SnPd in P63/mmc was studied in HSE06, where its lowest optical phonon at the zone centre (negative if imaginary) equals 105.4 cm⁻¹.

Within PBEsol, Ga5P2As2Sb in R3m is found to have a lowest optical phonon at the zone centre (negative if imaginary) of 38.32 cm⁻¹, a mean lattice thermal conductivity at 300 K of 18.84 W/(m K), a lattice thermal conductivity across the c axis at 300 K of 22.34 W/(m K) and a mean lattice thermal conductivity at 300 K with a single isotope of each element of 19.23 W/(m K).

Ga2B2AsP3 in Pm was studied in SevenNet-l3i5 (machine-learned potential), where its lowest optical phonon at the zone centre (negative if imaginary) equals 87.71 cm⁻¹.

Within HISS, NiAs-type NbS (-1% [1-100] uniaxial strain) is found to have a lowest optical phonon at the zone centre (negative if imaginary) of 158.7 cm⁻¹.

AuCu4 in I4/m was studied in HSE06, where its lowest optical phonon at the zone centre (negative if imaginary) equals 112.0 cm⁻¹.

Within r2SCAN, Mg4SnSiO8 in I-4 is found to have a lowest optical phonon at the zone centre (negative if imaginary) of 103.4 cm⁻¹, a mean electronic relative permittivity of 2.870, a long-wavelength refractive index (mean over directions) of 1.694 and a birefringence (extraordinary less ordinary index) of 0.001.

Within r2SCAN, Mn3CoB2 in Fmm2 is found to have a lowest optical phonon at the zone centre (negative if imaginary) of -97.98 cm⁻¹.

Within HSE06, AlInSc4 in P-6m2 is found to have a lowest optical phonon at the zone centre (negative if imaginary) of 82.44 cm⁻¹.

Within r2SCAN, Zn2Mg4S4TeSe in Cm is found to have a lowest optical phonon at the zone centre (negative if imaginary) of 63.25 cm⁻¹.

Within PET-OMAD-S (machine-learned potential), cubic TaKO3 is found to have a lowest optical phonon at the zone centre (negative if imaginary) of 108.3 cm⁻¹, a mean lattice thermal conductivity at 300 K of 15.26 W/(m K) and a mean lattice thermal conductivity at 300 K with a single isotope of each element of 15.34 W/(m K). When it is measured, the thermal conductivity is 13.1 W/(m K) (300 K).

Within PET-OMAD-S (machine-learned potential), ScMgRbCl6 in P312 is found to have a lowest optical phonon at the zone centre (negative if imaginary) of 52.05 cm⁻¹.

Within MACE-MPA-0 (machine-learned potential), PdNi2InSb in P3m1 (at 10 GPa) is found to have a lowest optical phonon at the zone centre (negative if imaginary) of 83.98 cm⁻¹.

Within HSE06, AlLiI4 in I-4 (ε_biax = -1.5% in the (100) plane, all other strains zero) is found to have a lowest optical phonon at the zone centre (negative if imaginary) of 26.57 cm⁻¹.

Within r2SCAN, YScO4 in Cm (at 9 GPa) is found to have a lowest optical phonon at the zone centre (negative if imaginary) of 172.2 cm⁻¹.

Within PET-OMat-S (machine-learned potential), KLaS2 in R-3m (-1.5% uniaxial strain along [1-100]) is found to have a lowest optical phonon at the zone centre (negative if imaginary) of 86.96 cm⁻¹.

Within PBEsol, AlGaN2 in P4/mmm (under uniaxial strain of +3% in the [100] direction, other dimensions fixed) is found to have a lowest optical phonon at the zone centre (negative if imaginary) of 204.7 cm⁻¹, a mean electronic relative permittivity of 6.751 and a long-wavelength refractive index (mean over directions) of 2.598. Measurements on Al0.5Ga0.5N (alloy, P63mc) find an electronic permittivity of 4.4 (film, in the basal plane, infrared ellipsometry).